{"formula": "wurtzite GaP", "sg": "P63mc", "case": "at 1 GPa", "xc": "PBEsol+D4", "volume per atom [Å³ per atom]": 19, "observed": "GaP (F-43m) at ambient pressure: volume = 20.24 Å³/atom (diffraction)"}
{"formula": "Cs₄Ca₂Te₃S", "sg": "Cm, no. 8", "case": "[001]–[010] shear strain: +4.5%", "xc": "r2SCAN", "strain energy [meV atom⁻¹]": 0.895, "shearing stress [GPa]": 0.170}
{"formula": "β-Zn2P2O7", "sg": "C2/m", "xc": "HSE06", "enthalpy of formation [eV/atom]": -2.1, "observed": "Zn2P2O7 (C2/c): formation enthalpy = -600 kcal/mol (single crystal, 298.15 K)"}
{"formula": "Y₃CuAl₃Sn₂", "sg": "P-62m, no. 189", "xc": "HSE12s", "lowest zone-centre optic mode frequency (negative when imaginary) [cm-1]": 90.66}
{"formula": "SbLaO₃", "sg": "R3m, no. 160", "xc": "r2SCAN", "remark": "doubtful", "harmonic mean of the directional hole effective masses [m₀]": 2.570}
{"formula": "NiAl₂", "sg": "P2₁/m, no. 11", "xc": "HSE06", "volume per atom [Å³ per atom]": 13}
{"formula": "BeZn₃Se₃Te", "sg": "R3m, no. 160", "xc": "PBEsol", "enthalpy of formation [eV/atom]": -0.6}
{"formula": "CaZnOS", "sg": "P6₃mc, no. 186", "case": "uniaxially strained by +1.5% along [11-20]", "xc": "r²SCAN+D3(BJ)", "total (electronic + ionic) dielectric constant": 10}
{"formula": "Sc₄TiO₄", "sg": "I4/m, no. 87", "xc": "HSE06", "calculated bandgap [eV]": 0.0}
{"formula": "rhombohedral KNbO₃", "sg": "R3m, no. 160", "case": "+1% (11-20) biaxial strain", "xc": "HSE12s", "calculated smallest direct gap [eV]": 4.936}
{"formula": "PB3O6", "sg": "C2", "xc": "r2SCAN", "remark": "doubtful", "harmonic mean of the directional hole effective masses [m₀]": 4.788}
{"formula": "cubic SrTiO3", "sg": "Pm-3m", "xc": "PBEsol", "remark": "without LO-TO splitting", "top zone-centre optical mode [cm-1]": 534, "observed": "highest zone-centre phonon = 546.1 cm⁻¹ (cubic perovskite, single crystal, 300 K, FTIR reflectivity)"}